First-principles data

GGA-PBEsol gives In3Ag5O4 in C2/m (at 12 GPa) a computed VBM–CBM gap of 0.00 eV.
mBJ gives rhombohedral CdRb₂SeSO₆ in R-3m (R-3m order with 0% unlike pairs) a computed VBM–CBM gap of 5.09 eV.
WC predicts that CsNaPb2Cl6 in P4/mmm has a computed VBM–CBM gap of 1.87 eV.
HSE gives a sheet of ZrSe2 a computed VBM–CBM gap of 1.05 eV.
rev-vdW-DF2 predicts that Sn4S3Se in Imm2 (-1% uniaxial strain along [100]) has a computed VBM–CBM gap of 0.21 eV. Experiment gives SnS0.75Se0.25 (alloy, orthorhombic, Pnma) a smallest direct gap of 1.2 eV (film, UV-Vis transmission).
HSE06@PBE predicts that monoclinic TaRbO₃ (+2.4% uniaxial strain along [010]) has a computed VBM–CBM gap of 5.31 eV.
RPBE gives monoclinic CrAgO₂ in P2/m a computed VBM–CBM gap of 0.96 eV. As measured, CrAgO2 (R-3m) has a band gap of 1.68 eV.
GGA-PBEsol gives orthorhombic CrMo₇N₈ in Pmm2 (+2.4% biaxial strain in the (001) plane, other dimensions held) a computed VBM–CBM gap of 0.00 eV.
GGA-PBEsol predicts that orthorhombic Sn₂Pb₂Ag in Ccc2 has a computed VBM–CBM gap of 0.00 eV.
PBE0 gives monoclinic SnGeBi₄Te₈ in C2/m a computed VBM–CBM gap of 1.32 eV.
GGA-PBEsol predicts that rock-salt BaTe has a computed VBM–CBM gap of 1.39 eV.
r²SCAN predicts that hexagonal BeSiP₂ in P-6m2 has a computed VBM–CBM gap of 0.00 eV.
GGA-PBEsol predicts that rhombohedral InAlN₂ in R-3m (+0.75% uniaxial strain along [0001]) has a computed VBM–CBM gap of 2.05 eV. Experimentally, Al0.5In0.5N (alloy, wurtzite, P63mc) has an optical gap of 2.56 eV (film, sputtered on sapphire, degenerate n-type 10^20-10^21 cm-3, Burstein-Moss shifted).
r²SCAN gives rhombohedral Al₂Hf₅C₃ in R-3m a computed VBM–CBM gap of 0.00 eV.
GGA-PBEsol gives orthorhombic HfZr₂N₃ in Immm (on the lattice of Zr2TiN3) a computed VBM–CBM gap of 0.00 eV.
r²SCAN+rVV10 gives monoclinic MoWO₄ in Cm a computed VBM–CBM gap of 0.90 eV.